DFT results

crystal & space group & system & functional & result & experiment \\
\hline
SrSi$_2$ & P$\bar{3}$m1 & - & r²SCAN & minimum optical phonon frequency ω$_{min}$ at the Γ point (imaginary modes negative) 152.4 1/cm & - \\
GaBAsP & R3m & uniaxial strain ∥ [1$\bar{1}$00]: -0.75% & r2SCAN+rVV10 & minimum optical phonon frequency ω$_{min}$ at the Γ point (imaginary modes negative) 100.8 1/cm & - \\
Ge$_3$Si & P$\bar{6}$m2 & [0001] axis strained by +3%, remaining dimensions unchanged & PET-OMAD-S (machine-learned potential) & minimum optical phonon frequency ω$_{min}$ at the Γ point (imaginary modes negative) 52.14 1/cm & - \\
MgScInC & P$\bar{6}$m2 & - & SevenNet-l3i5 (machine-learned potential) & minimum optical phonon frequency ω$_{min}$ at the Γ point (imaginary modes negative) 36.03 1/cm & - \\
Ba2TiSnO6 & Fm-3m & +1.2% biaxial strain in the (001) plane & rigid-ion Morse (force field) & minimum optical phonon frequency ω$_{min}$ at the Γ point (imaginary modes negative) 121.7 1/cm & - \\
rhombohedral LaAlO$_3$ & - & - & GGA-PBEsol & minimum optical phonon frequency ω$_{min}$ at the Γ point (imaginary modes negative) 25.08 1/cm; average high-frequency dielectric constant 4.755 & electronic permittivity 4.51 (perovskite, single crystal, FTIR reflectivity with factorized TO-LO fit) \\
CaSO$_4$ & F$\bar{4}$3m & uniaxial strain ∥ [001]: +1% & MACE-MPA-0+D3(BJ) (machine-learned potential) & minimum optical phonon frequency ω$_{min}$ at the Γ point (imaginary modes negative) -66.20 1/cm & - \\
Sn$_3$SiC$_4$ & P$\bar{4}$3m & +0.75% equibiaxial strain in (001) & GGA-PBEsol & minimum optical phonon frequency ω$_{min}$ at the Γ point (imaginary modes negative) 137.7 1/cm; average high-frequency dielectric constant 9.354; directionally averaged long-wavelength refractive index 3.058 & - \\
Y$_3$ScIn$_4$B$_4$N$_{12}$ & P3m1 & - & PET-MAD-S 1.6 (machine-learned potential) & minimum optical phonon frequency ω$_{min}$ at the Γ point (imaginary modes negative) 67.44 1/cm & - \\
wurtzite CdTe & P63mc & - & GGA-PBEsol & minimum optical phonon frequency ω$_{min}$ at the Γ point (imaginary modes negative) 27.00 1/cm & - \\
spinel CdAl$_2$S$_4$ & Fd$\bar{3}$m & - & LDA & minimum optical phonon frequency ω$_{min}$ at the Γ point (imaginary modes negative) 98.77 1/cm & - \\
ScBiRu$_2$O$_6$ & P4/mmm & - & PET-OMat-S (machine-learned potential) & minimum optical phonon frequency ω$_{min}$ at the Γ point (imaginary modes negative) -245.4 1/cm & - \\